Formula & Space group & Case & Functional & Remark & Result & expt. \\
\hline
Mo$_4$WTa(1 0 0) surface & No. 65 & 4.5 Å film & r²SCAN & - & electron work function 4.5 eV & - \\
AlSc$_4$YN$_6$ & No. 8 & neutral missing Sc atom ($\mathrm{v_{Sc}}$) (site 4 of 4), 24-atom cell & GGA-PBEsol & doubtful: the moment doesn't fit the electron count, so bands are partly filled on this k-mesh & total magnetic moment per cell 1.555 Bohr magnetons; maximum atom-resolved spin moment 0.284 Bohr magnetons & - \\
ordered Mg$_{0.2}$Zn$_{0.8}$Rh & No. 123 & - & PET-OMAD-S (machine-learned potential) & - & frequency of the lowest Γ-point optical mode (negative values denote imaginary frequencies) 68.42 cm^-1 & - \\
In$_9$Rh$_2$Ba & No. 191 & Rh-site Pd ($\mathrm{Pd_{Rh}}$), 1 in 4 & r²SCAN & - & substitution energy 0.4 eV & - \\
GaInSTe & - & two-dimensional structure & GGA-PBEsol & doubtful & ionisation energy 5.0 eV & - \\
Y2Ni2Te & P-6m2 & - & HSE03 & - & electronic DOS in a window of about ±0.2 eV centered on the Fermi energy 0.841 states/eV per atom & - \\
GeO2 & Ima2 & - & DD-r2SCANH & - & calculated widest gap in the density of states around E$_F$ 8.766 eV; calculated energy of the lowest unoccupied state relative to the highest occupied state 8.766 eV & GeO2 (rutile, P42/mnm): band gap = 4.68 eV (10 K, optical absorption) \\
Zr3O & P6322 & Pd substituting for Zr, 1 in 18 & TM & doubtful: it includes the strain energy of another functional's geometry & substitution energy 0.8 eV & - \\